formula; symmetry; case; method; remark; result; expt.
PdNiSe4; P2/m; -; PET-OMat-S (machine-learned potential); -; bulk modulus B 55 GPa; -
FeBr2; -; two-dimensional (2D) nanosheet, bilayer, parallel stacking, Br above subsurface Br; rev-vdW-DF2; -; "a 3.671 Å; average nearest-neighbor distance ⟨dNN⟩ 2.602 Å; thickness between the outermost atoms 9.267 Å; vertical separation of the two layer centers 6.247 Å"; -
CoIr; P-6m2; 3/3 superlattice; DFT (PBEsol); -; cell volume per atom 13 Å3/atom; -
V2TaTiC4; P2/m; 1 + 1 superlattice; DFT (PBE); -; ΔHf -0.6 eV per atom; -
PtPdSiGe; Pmc21; 1/1 superlattice; PET-OMAD-S (machine-learned potential); -; ΔHf -0.6 eV per atom; -
ordered Al0.5Ga0.5P0.5As0.25Sb0.25; Cm; 4/4 superlattice; DFT (PBEsol); -; harmonic mean of the directional hole effective masses 0.187 m_e; -
ordered Ge0.5Sn0.5S0.5Se0.5; P4/mmm; -; DFT (PBE); -; ΔHf -0.2 eV per atom; -
ordered AlAs0.5P0.5; R3m; 1/1 superlattice; GFN1-xTB (tight binding); -; elastic-constant Debye temperature TD 393.8 K; -
MgLa2O4; I4/mmm; -; r2SCAN meta-GGA; -; harmonic mean of the directional hole effective masses 2.066 m_e; -
hexagonal Gd2O3; P-3m1; -; RPBE+U; -; total magnetic moment per atom 2.8 Bohr magnetons per atom; -
WSe2; -; two-dimensional (2D) nanosheet, 2L, θ = 180°, Se-over-hollow registry; HSE06@PBE; doubtful: the step to a band edge, which was taken from another method's bands, may not hold here; computed minimum direct band gap 2.253 eV; -
GaTe; -; two-dimensional (2D) nanosheet, bilayer, parallel stacking, Te above a hollow site; HSEsol; -; computed minimum direct band gap 1.883 eV; -
BeBrCl; Ima2; 1/1 superlattice; SevenNet-0+D3(BJ) (machine-learned potential); -; bulk modulus B 11 GPa; -
ScAg2Mg; Fm-3m; -; DFT (PBEsol); -; cell volume per atom 18 Å3/atom; -
WSeTe; -; sheet; RPBE; doubtful; VBM depth below vacuum 4.4 eV; -
ordered In0.5Ga0.5Se0.5S0.5; P21; 2/2 superlattice; DFT (PBEsol); -; "density ρ 5.502 g/cm^3; average nearest-neighbor distance ⟨dNN⟩ 2.484 Å; a 7.781 Å; unit-cell parameter b 4.390 Å; lattice constant c 10.45 Å; conventional unit cell angle β 90.01 degrees"; -
ordered ZnSe0.5Te0.25S0.25; Pm; 1/1 superlattice; SevenNet-l3i5 (machine-learned potential); -; cell volume per atom 24 Å3/atom; -
PtPdTe4; P2/m; -; AM05; -; ΔHf -0.3 eV per atom; -
AlSb; F-43m; -; DFT (PBEsol); -; "Voigt–Reuss–Hill shear modulus 28.79 GPa; Young's modulus (Voigt–Reuss–Hill average) 72.56 GPa; second-order elastic constant C11 77.52 GPa; second-order elastic constant C12 36.86 GPa; second-order elastic constant C44 36.35 GPa; isotropic Poisson ratio (VRH) 0.260"; shear modulus = 32.5 GPa (isotropic average), Young's modulus = 79.4 GPa (zincblende, isotropic polycrystal average), C11 = 89.4 GPa (300 K), C12 = 44.3 GPa (cubic ZnS structure), C44 = 40.8 GPa, Poisson's ratio = 0.268 (isotropic average of measured elastic constants)
HfZnCd; Imma; 1 + 1 superlattice; DFT-LDA; -; computed electronic band gap 0.0 eV; -
FeCoPtNi; Pmmm; -; DFT-LDA; -; total magnetic moment per atom 1.3 Bohr magnetons per atom; Fe0.25Co0.25Ni0.25Pt0.25 (alloy, Fm-3m): saturation moment per atom = 1.464 μB (magnetization isotherm at 50 K)
TiWAlC; P63mc; -; PET-OMAD-S (machine-learned potential); -; "Voigt–Reuss–Hill shear modulus 114.8 GPa; Young's modulus (Voigt–Reuss–Hill average) 281.2 GPa; second-order elastic constant C11 306.0 GPa; second-order elastic constant C12 95.14 GPa; second-order elastic constant C13 106.3 GPa; second-order elastic constant C33 308.5 GPa"; -
Mg3In3Si2; Pm; -; r2SCAN+D3(BJ); doubtful: it includes the strain energy of another functional's geometry; ΔHf 0.1 eV per atom; -
AlPS2Se2; P-4; -; DFT-LDA; -; harmonic mean of the directional hole effective masses 0.912 m_e; -
Sr2TaSnO6; P4/mmm; -; r2SCAN meta-GGA; -; D(E) averaged from about 0.4 eV below to about 0.4 eV above EF 0.244 states/eV per atom; -
NiClBr; -; sheet, two layers, turned 180°, Cl over Cl; PBEsol+U; -; largest on-site spin moment 1.631 Bohr magnetons; -
ordered Sn0.25Ge0.75Te0.5Se0.5; Pm; -; rev-vdW-DF2; -; cell volume per atom 27 Å3/atom; -
Au3CuSn2Sb2; P2; 2/2 superlattice; DFT (PBEsol); -; D(E) averaged from about 0.4 eV below to about 0.4 eV above EF 0.403 states/eV per atom; -
SnS2; -; sheet, two layers, parallel, S over Sn; DFT-LDA; -; computed minimum direct band gap 1.373 eV; -
VSnSe4; P-3m1; -; PBE+D3(BJ); -; "density ρ 6.014 g/cm^3; average nearest-neighbor distance ⟨dNN⟩ 2.612 Å; a 3.649 Å; lattice constant c 11.63 Å; average bond length from Se to its 3 closest atoms 2.612 Å"; -
NbS2; -; two-dimensional (2D) nanosheet; MACE-MPA-0 (machine-learned potential); doubtful: it includes the strain energy of another functional's geometry; ΔHf -1.0 eV per atom; -
FePtNi2; Pmm2; -; MACE-MPA-0 (machine-learned potential); -; "Voigt–Reuss–Hill shear modulus 96.10 GPa; Young's modulus (Voigt–Reuss–Hill average) 250.6 GPa; highest zone-center phonon frequency of the computed cell 249.3 cm^-1; isotropic Poisson ratio (VRH) 0.304; longitudinal sound velocity vl (polycrystalline) 5.284 km/s; polycrystalline transverse sound velocity 2.806 km/s"; -